Simulation summary

| crystal | symmetry | case | theory | cell volume per atom [Å3/atom] | experiment |
|---|---|---|---|---|---|
| BaCrSb<sub>2</sub> | I4/mmm, #139 | +1.2% uniaxial strain along [100] | DFT-PBE | 30.4 | - |
| Ni3GaN | Pm-3m | - | DFT (LDA) | 10.1 | - |
| SnPtS<sub>4</sub> | P2/m, #10 | -0.5% biaxial strain in the (100) plane | PET-OMat-S+D3(BJ) (machine-learned potential) | 19.8 | - |
| Al<sub>3</sub>InAs<sub>4</sub> | P-43m, #215 | - | r²SCAN+D3(BJ) | 23.8 | - |
| In<sub>4</sub>BAs<sub>2</sub>Sb<sub>3</sub> | R3m, #160 | - | DFT (LDA) | 28.2 | - |
| Ga5AlN5P | P3m1 | +4.5% biaxial strain in the (0001) plane | PBE+D3 | 13.7 | - |
| TaNb<sub>2</sub>WC<sub>2</sub> | P3m1, #156 | -3% biaxial strain in the (0001) plane | MACE-MPA-0 (machine-learned potential) | 13.1 | - |
| CdMgSSe | P3m1, #156 | +1% uniaxial strain along [1-100] | CHGNet 0.3.0 (machine-learned potential) | 26.6 | - |
| Ba<sub>2</sub>ZrTiO<sub>6</sub> | P4/mmm, #123 | +1.2% uniaxial strain along [100] | DFT (LDA) | 13.4 | - |
| SnGe<sub>7</sub> | Pmm2, #25 | - | PET-MAD-S 1.6 (machine-learned potential) | 24.5 | - |
| MgZn<sub>2</sub>O<sub>3</sub> | I-4m2, #119 | -0.5% biaxial strain in the (100) plane | PET-MAD-S 1.6 (machine-learned potential) | 11.7 | - |
| PbZnSSe | P4/mmm, #123 | - | DFT-PBEsol | 22.3 | - |
| W<sub>2</sub>S<sub>3</sub>Te | Imm2, #44 | - | PBE+D3(BJ) | 19.3 | - |
| Ba3SrSi8 | Cmmm | +1.6% biaxial strain in the (001) plane | PET-OMAD-S (machine-learned potential) | 24.5 | - |
| Ni<sub>7</sub>Ge<sub>2</sub>Si<sub>2</sub> | P3m1, #156 | at 2 GPa | DFT-PBEsol | 11.5 | - |
| RuNi<sub>3</sub>Si<sub>8</sub> | C2/m, #12 | at 4.5 GPa | DFT-PBE | 13.4 | - |
| MgZnO2 | P4/mmm | -2.25% biaxial strain in the (100) plane | PET-OMat-S (machine-learned potential) | 9.6 | - |
| cooperite (platinum(II) sulfide) | - | +3% biaxial strain in the (100) plane | DFT (r2SCAN) | 19.3 | unstrained PtS (P42/mmc): volume = 18.36 Å³/atom (diffraction) |
| Ba<sub>3</sub>SrBi<sub>2</sub> | Immm, #71 | -1.5% biaxial strain in the (010) plane | PET-OMat-S (machine-learned potential) | 44.4 | - |
| PtAgPb | Imma | - | DFT (LDA) | 19.2 | - |
| GeSn<sub>5</sub>N<sub>8</sub> | Pm, #6 | +3% biaxial strain in the (001) plane | DFT-PBE | 16.7 | - |
| Ba<sub>2</sub>TiSnO<sub>6</sub> | Fm-3m, #225 | +1.2% biaxial strain in the (001) plane | rigid-ion Morse (force field) | 13.6 | - |
| SrBaZr2O6 | P4/mmm | - | DFT-PBEsol | 14.4 | - |
| RbPb<sub>2</sub>PBr<sub>2</sub> | P-6m2, #187 | +2% biaxial strain in the (0001) plane | DFT-PBE | 34.4 | - |